DFT results

Compound  Space group  Functional  Remark  Computed energy gap [eV]  expt.
Ba₂PdO₃  #71  HSE  -  1.68  -
Sc₂Zr₅GeS₁₄  #2  r²SCAN  -  1.36  -
BeNi₇Se₁₅S  #8  HSE  -  1.31  -
Ag₂BiF₅  #62  HSE  -  4.38  -
(CPSF₆)(C₂PF₆)(C₂SF₆)₁₄  #1  HSE  -  2.02  -
Ga₂SbP  #122  r2SCAN+rVV10  -  1.25  -
orthorhombic Ag₂CrO₄  -  HSE  -  2.48  band gap 1.74 eV (orthorhombic, powder, UV-vis diffuse reflectance)
PbLu₁₅W₇ReO₄₈  #1  r2SCANh  -  1.87  -
TmBiS₃  #198  HSE  4f levels left out  2.72  -
K₂CdTe₂  #72  G0W0 with spin-orbit coupling  -  3.15  -
RbBa2AgHg2Se2S2F2  C2/m  G0W0 with spin-orbit coupling  -  2.70  -
AgMgInSe₃  #8  DD-RSH-CAM with spin-orbit coupling  -  1.75  -
Sr₂CaAlO₄F  #46  HSEsol  -  6.27  -
BaCu₂SnS₄  #152  an optimally tuned hybrid with spin-orbit coupling  -  1.81  band gap 1.88 eV (UV-vis diffuse reflectance)
Tm₁₆SbTe₂₆  #5  r2SCAN+rVV10  4f levels left out  0.00  -
La₇NdBi₇IO₃₂  #1  HSE  4f levels left out  1.24  -
W₃O₈(SO₄)  #1  HSE06+D3  -  2.68  -
Zr₂NbN₃  #139  r²SCAN  -  0.00  -
Be₁₂GeSi₈B₃C₉N₃  #185  r²SCAN  -  1.63  -
Tl₂Cd₃₁Be₇S₄₀  #1  r2SCANh  -  1.11  -
MnGeO4  Pbcn  HSE  -  3.67  -
Mg₆Se₅S  #12  HSE  -  2.79  -
K6Mo2O9  Fm-3m  HSE  -  3.10  -
Sr₂HfSe₄  #61  HSE  -  1.90  -